Calculated properties

Calculations on In_Mn in K₆MnO₄ [P6₃mc] (on 1 of 4 sublattice sites) with HSEsol (remark: doubtful: the moment doesn't fit the electron count, so bands are partly filled on this k-mesh) yield a theoretical widest gap near the Fermi level of 0.690 eV, a theoretical gap between filled and empty levels of 0.000 eV, a net spin moment of the cell of 14.5 μB and a largest spin moment on one atom of 3.894 μB.
With r2SCAN, we obtain for the (001) facet of AlSc₂N₃ [I4/mmm] (19.6 Å thick film) an electron affinity of 2.6 eV.
With PBE, we obtain for Cu3VSeS3 [R3m] a volume of 21 Å³ per atom.
With PBEsol, we obtain for the (10-10) facet of zirconium mononitride [P6₃/mmc] (8.2 Å thick film) a work function of 3.4 eV. In the lab, ZrN (Fm-3m) shows a work function of 3.9 eV.
Calculations on NaLiPd₆ [C2/m] (+2% biaxial strain in the (001) plane, {101} in the parent tetragonal cell) with PBEsol yield a lattice constant a of 8.941 Å, a lattice constant b of 3.932 Å and a lattice constant c of 7.521 Å.
With r2SCAN+rVV10, we obtain for YScAl₂O₆ [R3] an elastic Debye temperature of 699.2 K.
Calculations on neutral Alᵢ in GaAlO₃ [R-3] (supercell of 40 atoms) with PBEsol yield a largest shift of a host atom of 0.656 Å.
Calculations on LaIrSi-type BaPtAs with PBE yield a lattice constant a of 6.822 Å, a density of 8.520 g/cm³, a mean distance to the nearest neighbour of 2.757 Å and a shortest distance between two atoms of 2.472 Å. Experiment gives it a = 6.716 Å (SrSi2-type derivative).
Calculations on a neutral Hf vacancy (site 2 of 2) in Hf4ZrC5 [C2/m] (30-atom cell) with r2SCAN+rVV10 yield a density of states within about 0.4 eV of the Fermi level of 0.279 states/eV per atom.
With PBEsol, we obtain for InB₂P₃ [Imm2] a lattice constant a of 3.411 Å, a lattice constant b of 10.45 Å, a lattice constant c of 5.085 Å, a density of 4.202 g/cm³, a mean distance to the nearest neighbour of 2.066 Å and a shortest distance between two atoms of 1.985 Å.
With r2SCAN, we obtain for Sb_Nb (site 1 of 2) in TaNb₃Se₈ [P2/m] (on 1 of 6 sublattice sites) a density of states within about 0.4 eV of the Fermi level of 0.452 states/eV per atom.
With PBE, we obtain for the (100) facet of NaAlGe [P4/nmm] (6.3 Å thick film) a mean distance to the nearest neighbour of 2.764 Å, a distance between the film's outermost nuclei of 4.581 Å and a shortest distance between two atoms of 2.517 Å.
Calculations on the (110) surface of FeAl [Pm-3m] (10.2 Å film) with SevenNet-l3i5 (machine-learned potential) yield a surface energy of 1.6 J/m².
Calculations on BaSrTiSnO6 [I-4] with revPBE (remark: doubtful: the cell and its end members may not have kept one structure) yield an energy of mixing from Sr2TiSnO6 and Ba2TiSnO6 in the I4/m structure of 8.924 meV/atom.
With HSE06@PBE, we obtain for the (010) facet of ottemannite tin sesquisulfide (7.6 Å thick film) an electron affinity of 3.8 eV. In experiments on Sn2S3 (Pnma), the electron affinity is 3.56 eV (single crystal, 300 K, XPS and IPES).
With PBE, we obtain for silicon diselenide [I-42d] a volume of 27 Å³ per atom. Measurements on SiSe2 (Ibam) find a volume of 28.28 Å³/atom (diffraction).